{"compound": "MgHfPd2", "space_group": "#225", "method": "r²SCAN", "density of states within about 0.2 eV of the Fermi level [states/eV per atom]": 0.540, "mean Fermi velocity [10⁵ m/s]": 6.514}
{"compound": "LiPbN", "space_group": "#186", "method": "HSE", "calculated band gap [eV]": 1.7}
{"compound": "2H-SnS2", "space_group": "P-3m1", "experiment": "a = 3.64, c = 5.87 Å (trigonal), density 4.5 g/cm³ (hexagonal)", "method": "r2SCAN+D3(BJ)", "lattice constant a [Å]": 3.658, "lattice constant c [Å]": 5.944, "density [g/cm³]": 4.407, "mean distance to the nearest neighbour [Å]": 2.569, "shortest distance from Sn to its first shell of neighbours [Å]": 2.569, "longest distance from Sn to its first shell of neighbours [Å]": 2.569}
{"compound": "Li5Br4F", "space_group": "#166", "method": "HSE", "density [g/cm³]": 3.456, "mean distance to the nearest neighbour [Å]": 2.596, "lattice constant a [Å]": 3.725, "lattice constant c [Å]": 44.79, "mean distance from the Br site to its 6 nearest neighbours [Å]": 2.679}
{"compound": "B3N2P", "space_group": "#44", "system": "ε_biax = +3.6% in the (100) plane, all other strains zero", "method": "GFN1-xTB (tight binding)", "remark": "without LO-TO splitting", "highest zone-center phonon [cm-1]": 902}
{"compound": "ferroelectric LiNbO3", "space_group": "R3c", "experiment": "formation enthalpy -1342 kJ/mol (rhombohedral, powder, 298 K, oxide melt solution calorimetry with thermochemical cycle)", "method": "r²SCAN", "formation energy [eV/atom]": -2.8}
{"compound": "La2Cr4Si3GeC2", "space_group": "#107", "method": "MACE-MPA-0 (machine-learned potential)", "formation energy [eV/atom]": -0.4}
{"compound": "CaAg2AlS4", "space_group": "#121", "method": "v2-sregTM", "remark": "doubtful: the average over energy may be far from the value at the Fermi level itself, and can even change the other way", "density of states within about 0.2 eV of the Fermi level [states/eV per atom]": 0.333}
{"compound": "hcp Ag", "space_group": "#194", "method": "DFT-LDA", "density of states within about 0.2 eV of the Fermi level [states/eV per atom]": 0.275, "mean Fermi velocity [10⁵ m/s]": 13.54}
{"compound": "NiCuAs", "space_group": "#129", "method": "SevenNet-l3i5 (machine-learned potential)", "remark": "doubtful: it relaxed to a cell whose proportions differ from the given one's by over 8%", "lowest optical phonon at the zone centre (negative if imaginary) [cm⁻¹]": 51.99}
{"compound": "Sn3SbO4F3", "space_group": "#146", "method": "r²SCAN", "calculated smallest direct gap [eV]": 3.357}
{"compound": "ScRhPtPd", "space_group": "#47", "method": "GGA-PBEsol", "volume [Å³/atom]": 15}